DFT (LDA) run on cubic Heusler Mn₃Ga, lattice parameters set to Ru₃Ga values finished: mean density of states in a window of roughly ±0.2 eV centred on E_F = 1.554 states/eV per atom, Fermi velocity averaged over the Fermi surface = 1.186 10⁵ m/s, spin polarization near E_F = 54.24 %, largest local spin magnetic moment μ_spin = 2.383 μB; vs experimental value: unstrained Mn3Ga (I4/mmm): ordered moment = 2 μB (powder, for Mn, neutron diffraction)
DFT (LDA) run on tetragonal PbCdSe₂ (No. 123), under an applied pressure of 1.5 GPa finished: mean density of states in a window of roughly ±0.2 eV centred on E_F = 0.180 states/eV per atom, Fermi velocity averaged over the Fermi surface = 6.232 10⁵ m/s
TPSS run on hexagonal PdNiP (No. 189) finished: mean density of states in a window of roughly ±0.2 eV centred on E_F = 0.622 states/eV per atom
DFT-PBEsol run on hexagonal Pd₂AuAgZn₂ (No. 187), lattice parameters set to Li₂AuAgZn₂ values finished: mean density of states in a window of roughly ±0.2 eV centred on E_F = 0.340 states/eV per atom
DFT-PBE run on tetragonal K₂ReF₄Cl₂ (No. 123), under an applied pressure of 3 GPa (remark: doubtful) finished: mean density of states in a window of roughly ±0.2 eV centred on E_F = 0.415 states/eV per atom
r²SCAN+D4 run on orthorhombic AuBiH₄ (No. 65), under an applied pressure of 1.5 GPa finished: mean density of states in a window of roughly ±0.2 eV centred on E_F = 0.241 states/eV per atom
DFT (r2SCAN) run on tetragonal Sr₂TaPbO₆ (No. 123), under an applied pressure of 5 GPa finished: mean density of states in a window of roughly ±0.2 eV centred on E_F = 0.049 states/eV per atom
r²SCAN+rVV10 run on CoSbO4 (I-4m2), +1.6% biaxial strain in the (100) plane finished: mean density of states in a window of roughly ±0.2 eV centred on E_F = 0.203 states/eV per atom, spin polarization near E_F = 32.35 %
DFT-PBE run on cubic YPt₂ (No. 227) finished: mean density of states in a window of roughly ±0.2 eV centred on E_F = 0.583 states/eV per atom
DFT (r2SCAN) run on AuGaSSe, two-dimensional (2D) nanosheet finished: mean density of states in a window of roughly ±0.2 eV centred on E_F = 0.606 states/eV per atom
DFT-PBEsol run on cubic LuRu₃C (No. 221), under biaxial strain of +2.4% in the (110) plane, other dimensions fixed finished: mean density of states in a window of roughly ±0.2 eV centred on E_F = 0.804 states/eV per atom, elastic strain energy = 26.76 meV atom⁻¹, ⟨σ_∥⟩ (tension positive) = 12.51 GPa
DFT-PBEsol run on tetragonal ordered In₀.₇₅Ga₀.₂₅P (No. 97) finished: mean density of states in a window of roughly ±0.2 eV centred on E_F = 0.537 states/eV per atom